{"formula": "B2Cl3I3", "sg": "P-6", "case": "at 1.5 GPa", "xc": "optPBE-vdW", "volume per atom [Å^3/atom]": 31}
{"formula": "Sn₅Se₆", "sg": "C2/m", "xc": "DFT (PBEsol)", "volume per atom [Å^3/atom]": 27}
{"formula": "BaIr₂O₆", "sg": "P3̄1m", "xc": "MS-B86bl", "volume per atom [Å^3/atom]": 16}
{"formula": "ordered Mg₀.₂₅Cd₀.₂₅Zn₀.₅S", "sg": "P3m1", "xc": "r2SCAN+D3(BJ)", "volume per atom [Å^3/atom]": 21}
{"formula": "Sr2ScO3Cl", "sg": "P4/nmm", "case": "+3% uniaxial strain along [110]", "xc": "DFT (PBEsol)", "volume per atom [Å^3/atom]": 17}
{"formula": "cubic GeTe", "sg": "Fm3̄m", "xc": "OFR2", "volume per atom [Å^3/atom]": 26, "measured": "volume 27.27 Å³/atom (diffraction)"}
{"formula": "SrAl2S4", "sg": "I422", "case": "+0.8% biaxial strain in the (110) plane", "xc": "DFT (PBEsol)", "volume per atom [Å^3/atom]": 23}
{"formula": "Fr₅CuO₂S", "sg": "P4/mmm", "xc": "r2SCAN+D3(BJ)-ATM", "volume per atom [Å^3/atom]": 37}
{"formula": "rhombohedral LaAlO₃", "sg": "R3̄c", "case": "under uniaxial strain of +1% in the [112̄0] direction", "xc": "r2SCAN meta-GGA", "volume per atom [Å^3/atom]": 11, "measured": "unstrained LaAlO3 (R-3c): volume 10.85 Å³/atom (diffraction)"}
{"formula": "Pb₃Ge₂HgTe₆", "sg": "C2/m", "xc": "MACE-MPA-0 (machine-learned potential)", "volume per atom [Å^3/atom]": 32}
{"formula": "Mn3PtAs", "sg": "P-4m2", "xc": "SevenNet-0 (machine-learned potential)", "volume per atom [Å^3/atom]": 18}
{"formula": "NaFeS₃", "sg": "R3̄", "case": "+1% (0001) biaxial strain", "xc": "HSE06 hybrid DFT", "volume per atom [Å^3/atom]": 19}
{"formula": "Ti₄ZnAlN₂", "sg": "P6̄m2", "xc": "rVV10", "volume per atom [Å^3/atom]": 13}
{"formula": "BaMg₂P₂", "sg": "P3̄m1", "xc": "DFT (PBEsol)", "volume per atom [Å^3/atom]": 24}
{"formula": "h-BN", "case": "pressure: 6 GPa", "xc": "GFN1-xTB (tight binding)", "volume per atom [Å^3/atom]": 8, "measured": "BN (P63/mmc) at ambient pressure: volume 9.04 Å³/atom (diffraction)"}
{"formula": "TiAgAl₅", "sg": "P4/mmm", "xc": "r2SCAN meta-GGA", "volume per atom [Å^3/atom]": 17}